Simulation summary

crystal; space group; system; functional; remark; result; experiment
hafnium ditelluride; P-3m1, no. 164; -1.5% uniaxial deformation along [1-100]; PBE+D3(BJ); -; volume 28.3 Å³ per atom; -
Nb2SiN; P4/mmm, no. 123; sheared by +1.5% between the [110] and [001] axes; TPSS; -; "density of states within about 0.2 eV of the Fermi level 0.615 states/eV per atom; mean Fermi velocity 5.444 10⁵ m/s; energy relative to the unstrained cell 0.606 meV/atom; shear stress 0.928 GPa"; -
MoMn; P4/mmm, no. 123; -; DFT (PBE); doubtful: it includes the strain energy of another functional's geometry; formation energy 0.14 eV per atom; -
Rb2TeCl3I3; R3m, no. 160; in the Cs2TeCl3I3 lattice; DFT-LDA; -; hole mass (harmonic mean over directions) 1.002 m_e; -
lithium niobate; C2/m, no. 12; -0.8% uniaxial deformation along [010]; DFT (PBEsol); -; "energy relative to the unstrained cell 0.409 meV/atom; uniaxial stress, positive in tension -1.253 GPa"; -
strontium selenogallate; Cccm, no. 66; ε_biax = -1.2% in the (010) plane; MACE-MPA-0 (machine-learned potential); -; "energy relative to the unstrained cell 2.008 meV/atom; mean in-plane stress, positive in tension -0.995 GPa"; -
WTiC; Pna21, no. 33; ε_biax = +1.5% in the (001) plane; DFT (PBE); -; volume 12.9 Å³ per atom; -
Ga2PSb; R-3m, no. 166; -; rev-vdW-DF2; doubtful: it includes the strain energy of another functional's geometry; formation energy -0.01 eV per atom; -
NaH4N3C3O4; P-1, no. 2; +1% uniaxial deformation along [001]; PBE+D3(BJ); -; "lattice constant a 3.584 Å; lattice constant b 9.079 Å; lattice constant c 9.259 Å; density 1.890 g/cm³; mean distance to the nearest neighbour 1.225 Å; shortest distance from O to its first shell of neighbours 0.988 Å"; NaH4N3C3O4 (P-1): a = 3.597, b = 9.126, c = 9.234 Å (on the paper's own axes)
SrCaSn2O6; P4/mmm, no. 123; -; DFT (PBE); -; "elastic constant C33 284.9 GPa; elastic constant C44 70.67 GPa; Poisson's ratio (Hill average) 0.260; longitudinal speed of sound in a polycrystal 6.765 km/s; transverse speed of sound in a polycrystal 3.855 km/s; elastic Debye temperature 534.1 K"; -
MnZnP4; P21/c, no. 14; -; DFT (PBE); -; formation energy -0.14 eV per atom; -
Si7Ge3Sn4; R3m, no. 160; ε_biax = +1% in the (10-10) plane; DFT (PBEsol); -; volume 24.6 Å³ per atom; -
Ni3S2; R32; -1.6% uniaxial strain along [11-20]; DFT (PBEsol); -; "density of states within about 0.2 eV of the Fermi level 0.385 states/eV per atom; energy relative to the unstrained cell 1.684 meV/atom; uniaxial stress, positive in tension -2.524 GPa"; -
Pb4Ta2O9; P-3m1; -; DFT (PBE); -; "density 9.046 g/cm³; mean distance to the nearest neighbour 2.143 Å; lattice constant a 5.866 Å; lattice constant c 8.221 Å; mean distance from the Ta site to its 3 nearest neighbours 1.880 Å"; -
Mg4ZrSnO8; P2/m, no. 10; ε_biax = +4.5% in the (001) plane; LAK; -; electron effective mass 0.40 electron masses; -
Tl2SbBr; P-6m2; -; rev-vdW-DF2; -; "density 5.938 g/cm³; mean distance to the nearest neighbour 3.025 Å; lattice constant a 5.444 Å; lattice constant c 13.30 Å; mean distance from the Tl site to its first shell of neighbours 3.139 Å"; -
HfTiN2; P-6m2, no. 187; -; PET-OMat-S (machine-learned potential); -; "shear modulus (Hill average) 131.8 GPa; Young's modulus (Hill average) 334.0 GPa; elastic constant C11 433.3 GPa; elastic constant C12 129.4 GPa; elastic constant C13 107.2 GPa; elastic constant C33 619.7 GPa"; -
TiSn2Se6; C2/m, no. 12; -; PBE+D3(BJ); -; volume 23.9 Å³ per atom; -
wurtzite MgTe; P63mc; -4.5% biaxial strain in the (0001) plane, other dimensions held; HSE06@PBE; -; theoretical smallest direct gap 3.566 eV; unstrained MgTe (β, wurtzite, P63mc): band gap 3.49 eV (direct)
marcasite-type RuTe2; Pnnm; -; DFT (PBE); without LO-TO splitting; highest zone-center phonon 228 cm⁻¹; RuTe2 (Pa-3): highest zone-centre phonon 247 cm⁻¹ (single crystal, 80 K, far-infrared reflectance peak)
Sr2LuNi3O7; Pmm2, no. 25; -; PBE+U; -; formation energy -2.25 eV per atom; -
CdZnSe2; P-4m2, no. 115; -; DFT (r2SCAN); -; "shear modulus (Hill average) 21.21 GPa; Young's modulus (Hill average) 56.72 GPa; elastic constant C11 91.91 GPa; elastic constant C12 30.69 GPa; elastic constant C13 49.82 GPa"; -
β-GaSe; P63/mmc; at 1 GPa; PBE+D3(BJ); -; "lattice constant a 3.746 Å; lattice constant c 15.65 Å; density 5.192 g/cm³; mean distance to the nearest neighbour 2.449 Å; shortest distance from Ga to its first shell of neighbours 2.432 Å; longest distance from Ga to its first shell of neighbours 2.466 Å"; GaSe (hexagonal, P63/mmc) at ambient pressure: a = 3.755, c = 15.94 Å, density 5.03 g/cm³
selenium; Pm-3m, no. 221; -; rev-vdW-DF2; -; volume 22.4 Å³ per atom; Se (P21/c): volume 28.47 Å³/atom (173 K, diffraction)